DFT results

| compound | symmetry | case | method | remark | net magnetic moment [μB/atom] | observed |
|---|---|---|---|---|---|---|
| Mn2CoSn | F-43m | +2% biaxial strain in the (111) plane, other dimensions held | SCAN | doubtful: the run may have ended in a false, metastable or unconverged electronic or spin state | 2.25 | unstrained Mn2CoSn (F-43m): saturation moment per atom = 0.745 μB (polycrystal, 5 K, SQUID) |
| Cr₃Al | Fm3̄m, no. 225 | on the lattice of Co3Al | r²SCAN | doubtful | 0.74 | - |
| CrAsS₄ | C2/m, no. 12 | - | rev-vdW-DF2 | - | 0.39 | - |
| InMnVCl₆ | P312, no. 149 | - | LDA | doubtful: it relaxed to a cell whose proportions differ from the given one's by over 8% | 0.78 | - |
| ScVO2Cl2 | Pmm2 | - | MS1 | - | 0.33 | - |
| Ru2Co | C2/c | - | r2SCAN+rVV10 | - | 0.54 | - |
| TiPt₂Se₄Te₂ | P3̄m1, no. 164 | - | v2-sregTM | - | 0.03 | - |
| TiVCo₂P₂ | P4̄m2, no. 115 | - | r²SCAN | - | 0.17 | - |
| CoMoN2 | P63mc | - | PBEsol+SOC | - | 0.61 | - |
| Fe₄Pd₆ZnAg | I4/mmm, no. 139 | - | r²SCAN | - | 1.20 | - |
| LiCrSe2 | R3m | - | r2SCAN+rVV10 | - | 0.75 | - |
| VCr₂ | Fd3̄m, no. 227 | on the lattice of NbCr2 | r²SCAN | - | 0.12 | - |
| Bi₂CrAlO₆ | R3, no. 146 | - | B3PW91 | - | 0.30 | - |
| CrGa₂S₄ | P3̄m1, no. 164 | - | r2SCAN+rVV10+SOC | - | 0.55 | - |
| TiAg₃ | P6₃/mmc, no. 194 | +1% biaxial strain in the (0001) plane | HSE03 | - | 0.51 | - |
| CrMn₂Ni | Fm3̄m, no. 225 | +2.4% biaxial strain in the (001) plane | optPBE-vdW | doubtful | 1.06 | - |
| TaTi₂MoP₄ | Pmm2, no. 25 | - | r²SCAN | - | 0.11 | - |
| SnFe₃Ge₂ | P6/mmm, no. 191 | - | r2SCAN+SOC | - | 1.10 | - |
| OsNO2F6 | Cmmm | at 6 GPa | M06-2X | - | 0.30 | - |
| Mn₂CoGa | F4̄3m, no. 216 | - | PBEsol+SOC | doubtful: the run may have ended in a false, metastable or unconverged electronic or spin state | 1.79 | saturation moment per atom = 0.495 μB (polycrystal, 5 K, SQUID) |
| Ag₂NiO₂ | R3̄m, no. 166 | - | HISS | doubtful: it relaxed to a cell whose proportions differ from the given one's by over 8% | 0.33 | - |
| MoFe₅ | C2/m, no. 12 | - | r²SCAN | doubtful | 1.88 | - |
| CrCo2Al | Fm-3m | +2% biaxial strain in the (001) plane | r²SCAN | - | 0.75 | unstrained CrCo2Al (Fm-3m): saturation moment per atom = 0.388 μB (ground state) |
| Gd₃RbTl₂S₆ | C2/m, no. 12 | - | PBEsol+U | - | 1.75 | - |
| hexagonal InFeO₃ | - | at 12 GPa | r2SCAN+SOC | not the ground state | 0.99 | - |
| MnFeCo2Ni8 | Fmm2 | - | optB88-vdW | - | 1.13 | - |
| Ti₃AlCo₄ | Im3̄m, no. 229 | - | r²SCAN | - | 0.36 | - |
| Ti₂PdAu | Fm3̄m, no. 225 | on the lattice of Sc2PdAu | LDA (VWN) | - | 0.11 | - |
| EuAg5 | F-43m | - | LDA | - | 1.17 | - |
| Ba4FeCoO6 | C2/m | - | HSE06 | - | 0.42 | - |
| B2 MnPd | Pm3̄m, no. 221 | -1.2% biaxial strain in the (001) plane | rev-vdW-DF2 | not the ground state | 2.21 | - |
| Mn₂Hg₂SeTe₃ | P3m1, no. 156 | - | PBEsol+SOC | not the ground state | 1.24 | - |